Formula & Symmetry & System & measured & Functional & Remark & Result \\
\hline
half-Heusler NiZnSb & - & (1 1 1) facet & - & RPBE & - & final-state energy EFS for CH4 dissociation (adjacent fragments, RPBE) 0.61 eV \\
tetragonal ScMg3 & P4/nmm & - & - & DFT (r2SCAN) & the magnetic order is undecided & magnetic moment per atom 0.08 μ_B/atom \\
hexagonal BaRh3B2 & P6/mmm & - & - & DFT (PBE) & - & volume 14.2 Å³/atom \\
hexagonal HfOs3B4 & P63/m & - & - & DFT (r2SCAN) & - & ρ 15.33 g/cc; cohesive energy per atom 7.34 eV/atom; N(EF) 0.272 per eV per atom \\
hexagonal CsYAu4 & P6/mmm & (0001) facet & - & DFT (r2SCAN) & - & E_surf 0.33 J m-2 \\
wurtzite GaP & P63mc & - & GaP (wurtzite, P63mc): band gap 2.13 eV (nanostructure, 4 K) & DD-r²SCANH with spin-orbit coupling & - & theoretical E_gap 2.28 eV \\
Lu3Si5 on Si, 1/3 Bi in plane 2, doped to 3 × 10²⁰ cm⁻³ & - & - & - & DFT (PBE) & - & ideal work of separation 1.68 J m-2 \\
HoWSiB2 & P21/m & - & - & DFT (r2SCAN) & - & ρ 10.22 g/cc; ΔE vs. competing phases 51 meV per atom; N(EF) 0.30 per eV per atom \\
cubic ThUAl4 & F-43m & - & - & DFT (r2SCAN) & - & volume 20.7 Å³/atom \\
orthorhombic CaRhGe & Pnma & - & - & DFT (r2SCAN) & - & formation energy per atom -0.81 eV/atom \\
tetragonal KBePS4 & I-4 & (1 0 0) facet & - & r²SCAN+rVV10 & - & ionisation energy 6.08 eV \\
hexagonal AuInO2 & P63/mmc & (10-10) facet, against: TiO2 & - & band alignment (HSE06, as a correction to r²SCAN) & - & HSE06 conduction band offset relative to rutile TiO2 0.15 eV; HSE06 hole injection barrier from rutile TiO2 -2.47 eV; HSE06 minimum band offset relative to rutile TiO2 -2.47 eV \\